First-principles data

Calculations on ordered LiTa0.5Nb0.5O3 (space group P4/m) with DFT (PBE) yield a calculated smallest direct gap of 2.413 eV.
With HSE06@PBE, we obtain for tetragonal KNbO3 a calculated smallest direct gap of 4.316 eV.
With r2SCAN meta-GGA, we obtain for Al5P3AsSb (space group R3m) a calculated smallest direct gap of 1.097 eV.
Calculations on Pb3ZrTi2O9 (space group P4mm) with DFT (PBEsol) (remark: doubtful: it relaxed to a cell whose proportions differ from the given one's by over 8%) yield a calculated smallest direct gap of 1.967 eV.
Calculations on a freestanding sheet of ordered ZrS1.5Se0.5 with DFT (PBEsol) yield a calculated smallest direct gap of 0.730 eV.
Calculations on TaVMoO8 (space group Cm) (-1.5% biaxial strain in the (100) plane) with rSCAN yield a calculated smallest direct gap of 1.865 eV.
Calculations on Ge2Sc2Te5 (space group P-3m1) with r2SCAN meta-GGA yield a calculated smallest direct gap of 0.759 eV.
With DFT (PBE), we obtain for CsTlTiF6 (space group P3m1) (-3% uniaxial strain along [11-20]) a calculated smallest direct gap of 4.060 eV.
Calculations on a sheet of SnSc2Se4 with rev-vdW-DF2 yield a calculated smallest direct gap of 0.808 eV.
When unstrained CaF2 (Fm-3m) is measured, the smallest direct gap is 12.1 eV (far-UV reflectance). Calculations on CaF2 (space group Fm-3m) ((001)-plane biaxial strain: +2%, cell clamped out of plane) with DFT-LDA yield a calculated smallest direct gap of 6.673 eV.
Calculations on HfO4Si (space group I41/amd) (uniaxial strain ∥ [100]: +3.6%) with HSE06@PBE yield a calculated smallest direct gap of 7.419 eV.
Calculations on Al2HfO6Sr (space group Imm2) with DFT (PBE) yield a calculated smallest direct gap of 4.032 eV.
In experiments on unstrained AgCl (Fm-3m), the smallest direct gap is 5.15 eV. With r2SCAN meta-GGA, we obtain for B1 AgCl (uniaxial strain ∥ [001]: +1.5%) a calculated smallest direct gap of 3.557 eV.
Experimentally, Mg2O4Si (forsterite, Pnma) has a band gap of 7.8 eV. With r2SCAN meta-GGA, we obtain for Mg2O4Si (space group I4/mmm) a calculated smallest direct gap of 5.070 eV.
Calculations on a sheet of MoSe2 (on the lattice of MoS2) with DFT (PBEsol) yield a calculated smallest direct gap of 1.973 eV.
Experimentally, W0.5Mo0.5SSe (alloy, P63/mmc) has an optical gap of 1.74 eV (nanostructure, UV-Vis absorbance). Calculations on ordered W0.5Mo0.5SSe (space group P3m1) with optB86b-vdW yield a calculated smallest direct gap of 1.457 eV.
Calculations on marcasite-type FeSe2 (space group Pnnm) with r2SCAN meta-GGA (remark: doubtful) yield a calculated smallest direct gap of 1.322 eV.
With HSE06@PBE, we obtain for LaO3Y (space group P3m1) (ε_biax = -1.2% in the (0001) plane) a calculated smallest direct gap of 6.309 eV.
Calculations on dolomite C2CaMgO6 (space group R-3) with GW (G0W0 from PBE) yield a calculated smallest direct gap of 8.983 eV.
Calculations on Al3As2P (space group P3m1) with r2SCAN meta-GGA yield a calculated smallest direct gap of 2.573 eV.
In the lab, PbS (rocksalt, Fm-3m) at ambient pressure shows a smallest direct gap of 0.41 eV (300 K). Calculations on rocksalt PbS (space group Fm-3m) (under an applied pressure of 2 GPa) with mBJ yield a calculated smallest direct gap of 0.883 eV.
In experiments on MgSnN2 (alloy, Fm-3m) at ambient pressure, the band gap is 2.3 eV. Calculations on MgSnN2 (space group P3m1) (at 20 GPa) with HSE06 hybrid DFT yield a calculated smallest direct gap of 1.341 eV.
Calculations on InN3Sc2 (space group Immm) with PBE0 yield a calculated smallest direct gap of 3.587 eV.
With HSE06@PBE, we obtain for HfO4Sn (space group P-3m1) (ε_biax = +1% in the (0001) plane) a calculated smallest direct gap of 3.592 eV.
In the lab, GeN2Zn (Pna21) shows a band gap of 3.2 eV (powder, diffuse reflectance at room temperature). With HSE06@PBE, we obtain for orthorhombic GeN2Zn (space group Pna21) a calculated smallest direct gap of 3.168 eV.
With HSE06@PBE, we obtain for ordered Mg0.25Cd0.75S0.5Se0.5 (space group P3m1) (in the MgZn3S2Se2 lattice) a calculated smallest direct gap of 2.164 eV.
As measured, In0.5Ga0.5P (R3m) has a band gap of 1.8 eV (spontaneously ordered sample, approximate value). Calculations on CuPt-ordered In0.5Ga0.5P with PBE+D3 yield a calculated smallest direct gap of 0.726 eV.
When unstrained CdSe (sphalerite, F-43m) is measured, the band gap is 1.7 eV (300 K, direct). With r2SCAN meta-GGA, we obtain for zinc-blende CdSe (space group F-43m) (-0.5% uniaxial strain along [110]) a calculated smallest direct gap of 1.125 eV.
With HSE03, we obtain for F3HMgZn (space group Cmcm) a calculated smallest direct gap of 6.983 eV.
With GLLB-SC, we obtain for Sn6Pb2SSe5Te2 (space group Pm) a calculated smallest direct gap of 1.530 eV.
In experiments on BrNa (Fm-3m), the band gap is 7.7 eV (single crystal). Calculations on NaCl-type BrNa with HSE06@PBE yield a calculated smallest direct gap of 5.307 eV.
With vdW-DF, we obtain for F6Rb2Si (space group Fm-3m) (uniaxial strain ∥ [111]: +1%) a calculated smallest direct gap of 7.149 eV.